compound  space group  case  method  volume [Å³/atom]  experimental value
In$_2$Nb$_2$Ti$_5$B$_{10}$  P$\bar{6}$m2  no spin  DFT-PBE  11.1  -
IBr2Cl5  P1  -  rVV10  30.4  -
Cu$_2$PtIr  P4/mmm  -  DFT-PBE  13.6  -
orthorhombic antiperovskite Ca$_3$AsN  -  -  DFT (r2SCAN)  21.3  volume 21.59 Å³/atom (diffraction)
RbNa2ScF6  P63  -  DFT (r2SCAN)  15.8  -
Fe$_3$Co$_2$Cs$_3$O$_{10}$  C2  -  r2SCAN+U  19.6  -
NbCrF$_6$  I4/mmm  -  r2SCAN+U  17.2  volume 16.22 Å³/atom (293 K, diffraction)
WV$_2$  P$\bar{3}$m1  -  DFT (r2SCAN)  14.2  -
YbO  Fm-3m  no spin  DFT-PBE  14.0  YbO (Fm-3m): volume 14.35 Å³/atom (diffraction)
TlBeCl4  P-3  -  rev-vdW-DF2  23.8  -
Eu$_2$PbI$_6$  P4$_2$/m  -  DFT (r2SCAN)  65.7  -
Ta$_3$HfGdC$_5$  Cm  -  DFT (r2SCAN)  12.2  -
RaBa2(O2)3  I4/mmm  -  DFT (r2SCAN)  17.1  -
AlCuNb  Imma  -  DFT (r2SCAN)  14.5  -
CuSmBaS$_3$  Cmcm  -  DFT-PBE  24.1  -
CsLi2Ba2MgF9  P63/mmc  -  DFT (r2SCAN)  13.6  -
MnRb$_2$Cl$_5$  P4/nmm  -  r2SCAN+U+rVV10  29.2  -
hauerite (MnS2)  Pa-3  -  DFT (r2SCAN)  18.5  volume 18.76 Å³/atom (diffraction)
CdNa$_2$S$_2$  Pbcn  -  DFT (r2SCAN)  23.8  -
Li2Cu2O3  Immm  -  DFT (r2SCAN)  10.8  -
PbCo$_6$Y$_{12}$  Im$\bar{3}$  -  DFT (r2SCAN)  24.3  -
IrCsSe$_2$  P6$_3$/mmc  -  DFT-PBE  25.9  -
AlUSi  P6/mmm  -  DFT (r2SCAN)  20.4  -
LaBC$_7$  Ama2  -  DFT-PBE  11.7  -
Li$_2$NaCl$_3$  Pnnm  -  DFT (r2SCAN)  22.3  -
GaMnSr$_2$O$_5$  P4/nmm  -  r2SCAN+U  12.8  GaMnSr2O5 (Ima2): volume 13.39 Å³/atom (diffraction)
LiMn4AsSe3  Cm  -  DFT (r2SCAN)  23.9  -
Rh$_5$NiSc$_2$B$_2$  P4/mbm  -  DFT (r2SCAN)  12.9  -
Cu$_6$W$_5$Ti$_3$  P4/mmm  -  DFT-PBE  14.6  -
Al$_4$CuBaGe$_2$  P4/mmm  -  DFT (r2SCAN)  20.6  -
ordered Ta$_{0.5}$Nb$_{0.5}$S$_2$  P$\bar{6}$m2  -  rev-vdW-DF2  19.0  -
silicon carbide (SiC)  R3m  -  DFT-PBE  10.6  SiC (P3m1): volume 10.34 Å³/atom (diffraction)